Simulation summary

hexagonal HfReSi (No. 189); PBE; cell volume per atom: 15.9 Å^3/atom
NdPaRu3Si3 (P4/nmm), no spin; r2SCAN; cell volume per atom: 17.9 Å^3/atom
orthorhombic Nb7B6C3 (No. 65); PBE; cell volume per atom: 10.6 Å^3/atom [measured: volume 10.53 Å³/atom (diffraction)]
rhombohedral Cs2Cd3Sn2 (No. 166), NSP calculation; r2SCAN; cell volume per atom: 50.3 Å^3/atom
rhombohedral NiTi(OH)6 (No. 146); r2SCAN+U+rVV10; cell volume per atom: 7.6 Å^3/atom
Cu3SnS4 (I-42m); PBE; cell volume per atom: 19.8 Å^3/atom
monoclinic NiTi2S4 (No. 6); r2SCAN; cell volume per atom: 17.2 Å^3/atom
tetragonal PrOs4B4 (No. 137); PBE; cell volume per atom: 12.3 Å^3/atom
orthorhombic Er3Ir11B4 (No. 65); PBE; cell volume per atom: 14.8 Å^3/atom
zinc-blende CaO; r2SCAN; cell volume per atom: 17.7 Å^3/atom [measured: CaO (Fm-3m): volume 13.97 Å³/atom (293 K, diffraction)]
tetragonal CsMg4Sb3 (No. 123), NSP calculation; PBE; cell volume per atom: 32.9 Å^3/atom
trigonal CdHfBr6 (No. 163); r2SCAN+rVV10; cell volume per atom: 30.8 Å^3/atom